Computed values

r2SCAN gives monoclinic MgLaCuAsP in Cm, no. 8 a volume of 21 A^3/atom.
rev-vdW-DF2 gives trigonal Nb2Mo2S7Se in P3m1, no. 156 an enthalpy of formation of -1.1 eV/atom.
MACE-MPA-0 (machine-learned potential) gives cubic PuIn2 in Fd-3m, no. 227 an enthalpy of formation of -0.2 eV/atom.
r2SCAN gives CaGa4O7 in C2/c (+0.8% uniaxial strain along [100]) a strain energy of 0.249 meV per atom and a uniaxial stress (tension positive) of 0.845 GPa.
LDA gives C38-type MnAlGe (uniaxial strain ∥ [100]: -0.5%) a DOS near EF (about ±0.2 eV) of 0.606 states/eV per atom, a spin polarisation near the Fermi level of -20.53 % and a maximum local spin moment of 2.122 Bohr magnetons. As measured, unstrained MnAlGe (P4/nmm) has an ordered moment of 1.4 μB (powder, for Mn, neutron diffraction).
PBEsol gives Sc5Pt4Mg in P4/mmm a volume of 18 A^3/atom.
PBEsol gives Ni2RhAl3 in P3m1 a C33 of 339.6 GPa, a C44 of 63.30 GPa, a Poisson's ratio νH in the Hill approximation of 0.303, an aggregate compressional wave velocity VP of 6.233 km s⁻¹, a polycrystalline transverse sound velocity of 3.317 km s⁻¹ and an elastic-constant Debye temperature TD of 468.8 K.
vdW-DF3-opt2 predicts that rhombohedral Pt2NiAl4 in R-3m, no. 166 has a volume of 15 A^3/atom.
PBEsol predicts that Hf2Fe2Ir2AlGa in P-4m2 (remark: doubtful: two programs disagree under PBEsol) has an optical extinction coefficient at a wavelength of 193 nm of 2.465.
HSE06 predicts that hexagonal LaF3 in P6_3/mmc, no. 194 has a volume of 14 A^3/atom. In experiments on LaF3 (P63/mmc), the volume is 13.70 Å³/atom (diffraction).
HSE06 predicts that cubic Ba2CoNbO6 in Fm-3m, no. 225 (remark: doubtful: two programs disagree under PBEsol) has a calculated minimum direct band gap of 3.291 eV.
N12 gives orthorhombic Sc6Zn5In in Cmmm, no. 65 an enthalpy of formation of -0.3 eV/atom.
PBEsol gives tetragonal CoZr4N5 in I4/m, no. 87 (ferromagnetic (001) planes stacked antiferromagnetically) a DOS near EF (about ±0.4 eV) of 0.355 states/eV per atom and a maximum local spin moment of 2.012 Bohr magnetons.
r2SCAN predicts that FeIr3Ni2 in Cmmm has a compression modulus of 271 GPa.
PET-MAD-S 1.6 (machine-learned potential) gives rhombohedral V8Ga4BC3 in R3m, no. 160 a volume of 12 A^3/atom.
r2SCAN gives rhombohedral BaMgAgGa in R3m, no. 160 (uniaxial strain ∥ [0001]: +2.4%) (remark: doubtful) a strain energy of 2.644 meV per atom.
AM05 predicts that rhombohedral LaHfP2 in R-3m, no. 166 has a C13 of 84.59 GPa, a C33 of 180.8 GPa, a C44 of 96.54 GPa, a Poisson's ratio νH in the Hill approximation of 0.252, an aggregate compressional wave velocity VP of 5.184 km s⁻¹ and a polycrystalline transverse sound velocity of 2.986 km s⁻¹.
LDA+U predicts that GdPdGa in P-62m has a calculated bandgap energy of 0.0 eV.
r2SCAN predicts that monoclinic Cu3AgZn2Si2Te8 in C2, no. 5 (-0.5% isotropic strain within the (010) plane) has a maximum distance from Cu to its first-shell neighbors of 2.575 angstrom and an out-of-plane strain ε⊥ for the (010) orientation of 0.586 %.
HSE06+D3(BJ) predicts that trigonal Zr2VS4Se2 in P3m1, no. 156 (external pressure of 2 GPa) has a net magnetization of 0.1 Bohr magnetons per atom.
HSE06 gives tetragonal Sr4Zr3O10 in I4/mmm, no. 139 (uniaxial strain ∥ [110]: +2%) a calculated minimum direct band gap of 5.035 eV.
r²SCAN+rVV10 predicts that monoclinic SnSTe in Pm, no. 6 (Pm chemical order, 43% hetero-pairs) has a calculated bandgap energy of 0.0 eV.
SCAN predicts that trigonal Ta3NbW2C3 in P3m1, no. 156 has a DOS near EF (about ±0.2 eV) of 0.344 states/eV per atom.
r2SCAN predicts that tetragonal Mo2B in I4/mcm, no. 140 (keeping the Mn2B lattice) has an average distance from each atom to its closest neighbor of 2.102 angstrom and a mean bond length between the Mo site and its 15 nearest neighbours of 2.448 angstrom.
TM predicts that tetragonal MgHgGe2P4 in I-4, no. 82 (uniaxial strain ∥ [001]: +1.2%) has an electron effective mass of 0.14 m0.
LDA gives monoclinic SrAuSe2 in C2/m, no. 12 (remark: doubtful: the cells may differ in a second way, such as a distortion that only some of them made, so their differences needn't come from the stated change) a volume of 24 A^3/atom.
PBEsol gives Nb2CrMn3Ni6 in C2/m (remark: doubtful) a net magnetization of 0.4 Bohr magnetons per atom.
r²SCAN+SOC gives CuAuSn in I4/mmm (+1.2% uniaxial strain along [100]) a DOS near EF (about ±0.2 eV) of 0.290 states/eV per atom.
PET-OMat-S (machine-learned potential) gives rhombohedral Co3C in R-3c, no. 167 a compression modulus of 213 GPa. Measurements on Co3C (Pnma) find a bulk modulus of 237 GPa (synchrotron XRD in a diamond anvil cell).
PBEsol gives orthorhombic B4N3P in Amm2, no. 38 a volume of 7 A^3/atom.
PBEsol+DMFT gives monoclinic NbSn3S5Se3 in Cm, no. 8 a calculated bandgap energy of 0.0 eV.
r²SCAN+rVV10 gives monoclinic VSnS2Se2 in Pm, no. 6 (+3% isotropic strain within the (100) plane) a net magnetization of 0.1 Bohr magnetons per atom.